DFT results

formula & symmetry & case & method & remark & calculated bandgap energy [eV] & experimental value \\
\hline
V$_4$Rh$_4$As$_3$P & Pm, #6 & lattice parameters set to Nb$_4$Rh$_4$As$_3$P values & PBEsol & - & 0.0 & - \\
Rb2KCu3Bi2 & R-3m & - & HSE06 & - & 1.7 & - \\
BiF4 & P1 & - & HSE06+D3(BJ) & - & 1.9 & - \\
In$_4$Al$_3$N$_6$Sb & R3m, #160 & - & HSE06 & - & 0.0 & - \\
Ti$_4$Pd$_2$Si$_3$Ge & Amm2, #38 & - & HSE06 & - & 0.0 & - \\
LiHfPtGa & F-43m & - & HSE12s & - & 1.7 & - \\
KAlSe$_2$ & I-42d, #122 & at p = 2 GPa & MN15 & - & 5.0 & - \\
RbScS$_2$ & P6$_3$/mmc, #194 & lattice parameters set to CsScS$_2$ values & HSE06 & - & 2.8 & - \\
CuInGe$_2$O$_6$ & R3, #146 & lattice parameters set to CuInSn$_2$O$_6$ values & HSE06 & - & 0.0 & - \\
WAu3 & Pmmn & +1.5% uniaxial strain along [010], other dimensions held & r²SCAN & - & 0.0 & - \\
NbLi$_7$ & Fm-3m, #225 & - & HSE06 & - & 0.0 & - \\
Ti$_5$Fe$_4$Ir & P4/mmm, #123 & - & PBEsol+DMFT & - & 0.0 & - \\
InBi & P-6m2, #187 & - & HSE06 & doubtful: it relaxed to a cell whose proportions differ from the given one's by over 8% & 0.0 & - \\
Sn$_2$Pb$_2$GeSTe$_4$ & Imm2, #44 & under biaxial strain of +1% in the (001) plane, other dimensions fixed & HSE06@PBE & - & 0.9 & - \\
BiSbSe$_2$Te & P3m1, #156 & lattice parameters set to InSbSe$_2$Te values & GW (G0W0 from r2SCAN) & - & 0.7 & unstrained BiSbSe2Te (alloy, R-3m): band gap 0.26 eV (5 K, onset of infrared transmittance) \\
Ti$_2$GeN & R-3m, #166 & - & PBEsol & - & 0.0 & - \\
K3TeF & Pm-3m & - & HSE06@PBE & - & 3.3 & - \\
Hf$_3$SiO & Cmcm, #63 & [100], [010] shear strain component = +6.75% & PBEsol & - & 0.0 & - \\
BeCdSnO$_4$ & I-4, #82 & - & PBE0 & - & 4.0 & - \\
Re$_2$Ag & Fmmm, #69 & - & PBEsol & - & 0.0 & - \\
Zn$_3$PbCd$_6$S$_2$Te$_8$ & P1, #1 & - & HSE06 & - & 1.4 & - \\
In$_4$GaN$_5$ & R-3m, #166 & - & r²SCAN & - & 0.7 & Ga0.2In0.8N (alloy, P63mc): band gap 0.98 eV (film, 10 K, photoluminescence) \\
Mg$_3$SnSi$_2$O$_8$ & C2/m, #12 & - & HSE06 & - & 3.2 & - \\
In2B2PAs3 & Cm & -0.75% biaxial strain in the (010) plane & LDA & - & 0.0 & - \\
monoclinic ZrO$_2$ & P2$_1$/c, #14 & ε_[001] = -4.5%, uniaxial & HSE06@PBE & - & 5.9 & unstrained ZrO2 (P21/c): band gap 5.5 eV \\
CsBaAs & P-62m, #189 & - & MS-B86bl & - & 0.4 & - \\
HgPbMn$_2$Te$_4$ & C2/m, #12 & lattice parameters set to HgPbZn$_2$Te$_4$ values & HSE06 & - & 0.0 & - \\
CoNi$_3$Al$_2$ & Pmmm, #47 & parallel spin alignment & AM05 & - & 0.0 & - \\
YBiO$_4$ & I4$_1$/amd, #141 & under biaxial strain of -2.4% in the (001) plane, other dimensions fixed & r2SCAN-L & - & 1.1 & - \\
Ag4Cd2SiGeS8 & Pm & - & TASK & - & 2.1 & - \\
ZrTaSi & I4/mmm & - & PBEsol & - & 0.0 & - \\
CrCoGe & P6$_3$/mmc, #194 & - & LDA & - & 0.0 & - \\